First-principles data

| Compound | Space group | Case | Theory | Remark | Result | lab value |
|---|---|---|---|---|---|---|
| BaNbO$_2$S | P4/mmm, no. 123 | - | LAK | - | E$_f$ -2.43 eV atom⁻¹ | - |
| ordered Ba$_{0.5}$Sr$_{0.5}$NbO$_3$ | P4/mmm, no. 123 | shear strain of +6.75% between the [110] and [001] directions | r2SCAN meta-GGA | - | mean nearest-neighbor separation 2.184 Å; shortest Nb–neighbor distance in the first coordination shell 2.034 Å; maximum distance from Nb to its first-shell neighbors 2.037 Å | - |
| AuBr | Fm-3m, no. 225 | - | r2SCAN meta-GGA | - | theoretical E$_g$ 0.00 eV | - |
| PtS$_4$W | P-6m2, no. 187 | +2% biaxial (0001) strain at constant perpendicular cell length | PBE+D3(BJ) | - | DOS within ~0.2 eV of E$_F$ 0.473 states/eV per atom; E$_{strain}$ 8.527 meV/atom; average in-plane stress (tensile positive) 3.855 GPa | - |
| CPbSiSn | R3m, no. 160 | - | rev-vdW-DF2 | - | E$_f$ 0.44 eV atom⁻¹ | - |
| MgZnSe2 | P3m1 | +0.75% uniaxial strain along [0001] | GGA-PBEsol | - | lattice parameter a 4.077 Å; cell length c 6.761 Å; ρ 4.225 g/cm^3; mean nearest-neighbor separation 2.478 Å; shortest Zn–neighbor distance in the first coordination shell 2.449 Å; maximum distance from Zn to its first-shell neighbors 2.483 Å | - |
| C$_6$SnTi$_5$ | C2/m, no. 12 | keeping the Ti$_5$SnN$_6$ lattice | GGA-PBE | - | theoretical E$_g$ 0.00 eV | - |
| ordered Sn$_{0.5}$Si$_{0.5}$O$_2$ | F-43m, no. 216 | - | PBE0@PBE | - | theoretical E$_g$ 5.46 eV | - |
| As$_2$Te$_3$Y$_4$ | P-6m2, no. 187 | - | GGA-PBE | - | E$_f$ -1.06 eV atom⁻¹ | - |
| BiInSe$_3$ | - | freestanding sheet, under an in-plane biaxial strain of +1.6% | r2SCAN meta-GGA | - | min. optical phonon freq. at Γ (imag. as negative) 26.14 1/cm | - |
| ordered Ge$_{0.1}$Si$_{0.9}$ | I-4, no. 82 | under biaxial strain of -1.6% in the (001) plane | GGA-PBEsol | - | E$_{strain}$ 5.480 meV/atom; average in-plane stress (tensile positive) -2.785 GPa | - |
| AgNi$_2$Sn | Fm-3m, no. 225 | - | DFT-LDA | - | min. optical phonon freq. at Γ (imag. as negative) 153.2 1/cm | - |
| GaAl3N4 | P-4m2 | at 20 GPa | PBEsol+D3 | - | volume 9.9 Å³/atom | - |
| CsHf$_2$InO$_6$ | P4/mmm, no. 123 | - | GGA-PBE | - | E$_f$ -2.43 eV atom⁻¹ | - |
| ordered W$_{0.5}$Mo$_{0.5}$Se$_2$ | P-6m2, no. 187 | under biaxial strain of -1% in the (0001) plane | rev-vdW-DF2 | without LO-TO splitting | highest optical phonon frequency at Γ 346 1/cm | - |
| ordered LaCl$_{1.5}$I$_{1.5}$ | Amm2, no. 38 | +1.5% axial strain in the [100] direction | optB88-vdW | - | E$_{strain}$ 0.924 meV/atom; tension-positive uniaxial stress 0.585 GPa | - |
| AgBr | F-43m, no. 216 | - | GGA-PBE | - | hole effective mass (harmonic mean over directions) 0.581 mₑ | AgBr (Fm-3m): hole mass = 1.1 m_e |
| ordered Sn$_{0.5}$Ge$_{0.25}$Si$_{0.25}$ | P-4m2, no. 115 | - | LAK | - | volume 29.5 Å³/atom | - |
| δ-CW | - | - | MACE-MPA-0 (machine-learned potential) | - | volume 10.2 Å³/atom | volume = 10.38 Å³/atom (diffraction) |
| AsClMn$_2$ | P4mm, no. 99 | - | GGA-PBE | - | magnetic moment 0.00 μ_B/atom | - |
| ordered PbZr$_{0.5}$Ti$_{0.5}$O$_3$ | I4mm, no. 107 | +0.8% axial strain in the [001] direction | GGA-PBE | - | theoretical min. direct gap 2.700 eV | - |
| Co$_2$Ge$_3$Sc$_3$ | Cmcm, no. 63 | under biaxial strain of +2% in the (001) plane | GGA-PBEsol | - | DOS within ~0.4 eV of E$_F$ 0.690 states/eV per atom; E$_{strain}$ 8.504 meV/atom; average in-plane stress (tensile positive) 4.227 GPa | - |
| t-Se | - | under biaxial strain of +1% in the (0001) plane | PBE+D3(BJ) | - | strain along the (0001) plane normal -0.542 % | - |
| ordered Hf$_{1.5}$Zr$_{1.5}$N$_2$O$_3$ | Cm, no. 8 | - | r2SCAN meta-GGA | doubtful | hole effective mass (harmonic mean over directions) 1.390 mₑ | - |
| In$_2$Se | I4/mmm, no. 139 | - | PBE+D3(BJ) | without LO-TO splitting | highest optical phonon frequency at Γ 98 1/cm | - |
| ordered Ba$_{0.5}$Sr$_{0.5}$HfO$_3$ | R3m, no. 160 | keeping the BaSrTi$_2$O$_6$ lattice | GGA-PBEsol | - | theoretical E$_g$ 3.77 eV | - |
| Ag$_4$AsSbSr | R3m, no. 160 | -2.4% axial strain in the [0001] direction | GGA-PBEsol | - | volume 21.0 Å³/atom | - |
| ordered Sn$_{0.1}$Ge$_{0.9}$ | Imm2, no. 44 | - | PBE+D3 | - | E$_f$ 0.02 eV atom⁻¹ | - |
| C$_4$Cr$_3$Nb | C2/m, no. 12 | ↑↓↑↓ spin stacking of (010) planes | rev-vdW-DF2 | - | magnetic moment 0.00 μ_B/atom | - |
| LaSO | Cmce | -2.25% biaxial strain in the (001) plane | DFT-LDA | - | theoretical min. direct gap 1.956 eV | - |
| half-Heusler YPdSb | F-43m | - | revTPSS | - | volume 23.2 Å³/atom | - |
| O$_8$PTaY$_2$ | Cm, no. 8 | - | optB88-vdW | - | theoretical E$_g$ 2.78 eV | - |